Crystal & Symmetry & System & Theory & Remark & Result & expt. \\
\hline
Ba2 Cl6 Sr1 & P-62m & selenium atom occupying a chlorine lattice site (12-fold site), substitution level 1/36 & DD-RSH-CAM & doubtful & theoretical widest gap in the density of states around EF 3.410 eV & - \\
zircon-type BiVO4 & - & hafnium atom occupying a vanadium lattice site, 12.5% Hf substitution & HSE & - & theoretical widest gap in the density of states around EF 3.545 eV; theoretical E_LUMO − E_HOMO 0.000 eV & - \\
Cu4Ga3AlSe8 & P1 & neutral Se vacancy (site 4 of 8), 32-atom cell & HSE & - & theoretical widest gap in the density of states around EF 1.740 eV; theoretical E_LUMO − E_HOMO 1.740 eV & - \\
InGaP2 & P-4m2 & Si substituting for P (next to 4 In), 1 in 12 & HSE & - & theoretical widest gap in the density of states around EF 1.412 eV; theoretical E_LUMO − E_HOMO 0.000 eV & undoped InGaP2 (phase not stated): band gap = 1.8 eV \\
Au1 P1 Se4 & P-1 & - & rVV10 & - & theoretical widest gap in the density of states around EF 0.646 eV; theoretical E_LUMO − E_HOMO 0.646 eV & - \\
CrPO4F & C2/c & - & HSE & doubtful & theoretical widest gap in the density of states around EF 1.306 eV & - \\
Cs1 O8 S2 V1 & P-3 & - & HSE & doubtful & theoretical widest gap in the density of states around EF 3.200 eV & - \\
ordered WSe0.75Te1.25 & P3m1 & arsenic atom occupying a tellurium lattice site (site 3 of 5), substitution level 1/15 & HSE & doubtful & theoretical widest gap in the density of states around EF 0.961 eV; net spin magnetisation per cell 0.500 Bohr magnetons; max. atomic spin moment ms 0.106 Bohr magnetons & - \\
ScBiS3 & P21/m & - & DD-r2SCANH & - & theoretical widest gap in the density of states around EF 2.238 eV; theoretical E_LUMO − E_HOMO 2.238 eV & - \\
CdZnTe2 & P3m1 & - & HISS & - & theoretical widest gap in the density of states around EF 2.014 eV; theoretical E_LUMO − E_HOMO 2.014 eV & - \\
InGa4Al3N8 & Cm & neutral Al vacancy (site 2 of 3), 32-atom cell & r2SCANh & doubtful: the moment doesn't fit the electron count, so bands are partly filled on this k-mesh & theoretical widest gap in the density of states around EF 0.942 eV; theoretical E_LUMO − E_HOMO 0.000 eV; net spin magnetisation per cell 2 Bohr magnetons; max. atomic spin moment ms 0.586 Bohr magnetons & - \\
As2 Cd1 Cs2 Sr1 & P-4m2 & - & HSE & - & theoretical widest gap in the density of states around EF 1.221 eV; theoretical E_LUMO − E_HOMO 1.221 eV & - \\
Mg1 Pb4 S2 Se3 & Cm & antimony atom occupying a lead lattice site (site 4 of 4), substitution level 1/12 & HSE & - & theoretical widest gap in the density of states around EF 0.383 eV; theoretical E_LUMO − E_HOMO 0.000 eV & - \\
C4 N6 Ni1 & P42/mnm & - & HSE & - & theoretical widest gap in the density of states around EF 4.374 eV; theoretical E_LUMO − E_HOMO 4.374 eV; max. atomic spin moment ms 1.757 Bohr magnetons & C4 N6 Ni1 (Pnnm): ordered moment = 2.21 μB (for Ni, neutron powder diffraction) \\
ordered Sr0.5Ca0.5O & P4/mmm & phosphorus atom occupying an oxygen lattice site (next to 2 Ca and 4 Sr), substitution level 1/16 & HSE & doubtful: the run may have ended in a false, metastable or unconverged electronic or spin state & theoretical widest gap in the density of states around EF 2.606 eV; theoretical E_LUMO − E_HOMO 0.000 eV & - \\
Ba5Nb4O15 & P-3m1 & - & DSH & - & theoretical widest gap in the density of states around EF 5.214 eV; theoretical E_LUMO − E_HOMO 5.214 eV & band gap = 3.91 eV (powder, diffuse reflectance onset) \\
Ba1 Ca1 S3 Zn1 & Cmcm & - & PBE0 & - & theoretical widest gap in the density of states around EF 3.903 eV; theoretical E_LUMO − E_HOMO 3.903 eV & - \\
TiSnS2Se2 & P-3m1 & neutral S-on-Sn antisite, 54-atom cell & r2SCAN50 & doubtful & theoretical widest gap in the density of states around EF 3.292 eV; theoretical E_LUMO − E_HOMO 3.292 eV & - \\
Na2CdSnCl6 & R3 & neutral Cu interstitial, 30-atom cell & HSE & - & theoretical widest gap in the density of states around EF 2.222 eV; theoretical E_LUMO − E_HOMO 0.000 eV & - \\
stannite Cu2ZnGeS4 & I-42m & chromium atom occupying a zinc lattice site, substitution level 1/5 & DD-r2SCANH & - & theoretical widest gap in the density of states around EF 1.360 eV; theoretical E_LUMO − E_HOMO 1.360 eV; net spin magnetisation per cell 4 Bohr magnetons; max. atomic spin moment ms 3.493 Bohr magnetons & undoped Cu2ZnGeS4 (stannite, I-42m): band gap = 2.25 eV (300 K, direct) \\
Al3 As3 Ga1 P1 & Amm2 & germanium atom occupying an arsenic lattice site (next to 4 Al), substitution level 1/18 & AM05 & - & theoretical widest gap in the density of states around EF 0.966 eV; theoretical E_LUMO − E_HOMO 0.000 eV & - \\
NaScIn2Cl6 & R3 & - & GGA-PBEsol & - & theoretical widest gap in the density of states around EF 2.847 eV; theoretical E_LUMO − E_HOMO 2.847 eV & - \\
Al1 Cu1 S1 Te1 & I212121 & cobalt atom occupying an aluminum lattice site, substitution level 1/8 & r²SCAN & - & theoretical widest gap in the density of states around EF 0.397 eV; theoretical E_LUMO − E_HOMO 0.000 eV & - \\
P2 Sr1 Zn2 & P-3m1 & - & TM & - & theoretical widest gap in the density of states around EF 0.815 eV; theoretical E_LUMO − E_HOMO 0.815 eV & optical gap = 1.7 eV (an indirect gap, at an unstated temperature, from a diffuse-reflectance Tauc plot, on a powder) \\
O4 Sc1 V1 & Cmcm & tin atom occupying a vanadium lattice site, substitution level 1/6 & r2SCAN+rVV10 & - & theoretical widest gap in the density of states around EF 2.956 eV; theoretical E_LUMO − E_HOMO 0.000 eV & undoped O4 Sc1 V1 (I41/amd): optical gap = 3.49 eV (77 K, lowest band of the luminescence excitation spectrum) \\
chalcopyrite AgAlS2 & I-42d & sodium atom occupying a silver lattice site, substitution level 1/10 & r²SCAN & - & theoretical widest gap in the density of states around EF 2.577 eV; theoretical E_LUMO − E_HOMO 2.577 eV & undoped AgAlS2 (chalcopyrite, I-42d): band gap = 3.13 eV \\
alpha-Li7VN4 & - & neutral vanadium vacancy, cell size N_atoms = 48 & DFT-LDA & - & theoretical widest gap in the density of states around EF 2.120 eV; theoretical E_LUMO − E_HOMO 0.000 eV & - \\
CsLi2H3O3 & P21/m & - & GW (G0W0 from r2SCAN) & - & theoretical widest gap in the density of states around EF 7.044 eV; theoretical E_LUMO − E_HOMO 7.044 eV & - \\
Hf1 S6 Se2 Sn3 & P3m1 & neutral interstitial tin, cell size N_atoms = 36 & r2SCAN+rVV10 & doubtful: the moment doesn't fit the electron count, so bands are partly filled on this k-mesh & theoretical widest gap in the density of states around EF 0.427 eV; theoretical E_LUMO − E_HOMO 0.000 eV & - \\
Hg2 S4 Se1 Zn3 & Cm & phosphorus atom occupying a sulfur lattice site (site 3 of 4), substitution level 1/20 & HSE & - & theoretical widest gap in the density of states around EF 1.446 eV; theoretical E_LUMO − E_HOMO 0.000 eV & - \\
Au3 O6 Sc1 & P-1 & - & HISS & doubtful & theoretical widest gap in the density of states around EF 3.566 eV; theoretical E_LUMO − E_HOMO 3.566 eV & - \\
2H-MoTe2 & P63/mmc & - & revPBE0 & - & theoretical widest gap in the density of states around EF 1.861 eV; theoretical E_LUMO − E_HOMO 1.861 eV & band gap = 1.0 eV (indirect, bulk) \\